First-principles data

When Mg2Cd4TeSSe4 (space group C2/m) (-2.25% biaxial strain in the (001) plane) is calculated with SevenNet-l3i5 (machine-learned potential), the atomic volume is 22.7 Å³/atom.

When Cd2HfSnO6 (space group R3) is calculated with GGA-PBEsol, the atomic volume is 12.5 Å³/atom.

When ZnTe (space group F-43m) (+1.2% uniaxial strain along [001]) is calculated with PBEsol+D3(BJ), the atomic volume is 27.1 Å³/atom. As measured, unstrained ZnTe (F-43m) has a volume of 28.08 Å³/atom (diffraction).

We ran HSE on CoNi4Al5 (space group P4/mmm) and found that its atomic volume is 11.6 Å³/atom.

We ran r²SCAN on WRh₄Al₃ (space group P4/mmm) and found that its atomic volume is 13.5 Å³/atom.

We ran EAM (force field) on W₅Ti₃ (space group Pm) and found that its atomic volume is 17.1 Å³/atom.

When W₂MoSi (space group Ama2) is calculated with r²SCAN, the atomic volume is 14.7 Å³/atom.

We ran GGA-PBEsol on BaMgSnSe₄ (space group P4/nbm) and found that its atomic volume is 30.3 Å³/atom.

We ran rVV10 on SnSb₂S₂Te₂ (space group R3m) (uniaxial [11̄00] strain of +0.8%) and found that its atomic volume is 29.6 Å³/atom.

When BiSbO₃ (space group Pna2₁) (uniaxial [100] strain of +3%) is calculated with r²SCAN, the atomic volume is 18.0 Å³/atom.

When SeTe₂ (space group P1) is calculated with SCAN+rVV10, the atomic volume is 30.7 Å³/atom.

We ran GGA-PBEsol on LaPtNiAl (space group R3m) and found that its atomic volume is 19.3 Å³/atom.

We ran PET-OMAD-S (machine-learned potential) on AuAsS (space group Pnma) and found that its atomic volume is 22.4 Å³/atom.

We ran GGA-PBEsol on B2 InPd and found that its atomic volume is 17.1 Å³/atom.

We ran GGA-PBEsol on Ag2HfCl6 (space group R-3) and found that its atomic volume is 24.3 Å³/atom.

When SbBr₃ (space group P1̄) (2 GPa) is calculated with r2SCAN+D3(BJ), the atomic volume is 31.0 Å³/atom. Experimentally, SbBr3 (P212121) at ambient pressure has a volume of 34.39 Å³/atom (diffraction).

We ran r²SCAN on Ag₂LiRhH₆ (space group P3̄m1) and found that its atomic volume is 12.0 Å³/atom.

We ran PET-OMAD-S (machine-learned potential) on Mo₃Ag (space group Cmmm) and found that its atomic volume is 15.6 Å³/atom.

We ran TM on AuSnSb2 (space group Cmmm) (at 1 GPa) and found that its atomic volume is 24.5 Å³/atom.

When Sc₄PS₄ (space group I4/m) is calculated with r²SCAN, the atomic volume is 19.9 Å³/atom.

We ran r2SCAN+SOC on TiTa₄ (space group R3̄m) and found that its atomic volume is 17.8 Å³/atom.

We ran WC on CsRbK2I4 (space group P2/m) and found that its atomic volume is 46.3 Å³/atom.

We ran r2SCAN+D3(BJ) on Ra2ZrTiO6 (space group Fm-3m) and found that its atomic volume is 14.1 Å³/atom.

We ran LDA on LaAgPdAu (space group Pmmm) and found that its atomic volume is 19.8 Å³/atom.

We ran PET-OMAD-S (machine-learned potential) on CdZnPb₂Sb₄ (space group I4̄) and found that its atomic volume is 33.9 Å³/atom.

When Sc₃CuIn₃Si₂ (space group P6̄2m) is calculated with GGA-PBEsol, the atomic volume is 18.7 Å³/atom.

When zinc-blende BeTe is calculated with GGA-PBEsol, the atomic volume is 22.0 Å³/atom.

We ran PBE0+SOC on In₂GaAlAs₄ (space group R3m) and found that its atomic volume is 25.6 Å³/atom.

When ReMoS₄ (space group Amm2) is calculated with HSE06+D3(BJ), the atomic volume is 16.8 Å³/atom.

We ran PET-OMAD-S (machine-learned potential) on Ti₂Ru (space group Cmcm) and found that its atomic volume is 14.8 Å³/atom.

We ran r2SCAN+D3(BJ)-ATM on Hf₃In (space group Fmmm) and found that its atomic volume is 21.6 Å³/atom.

We ran GGA-PBEsol on BeZnTe₂ (space group R3m) and found that its atomic volume is 25.0 Å³/atom.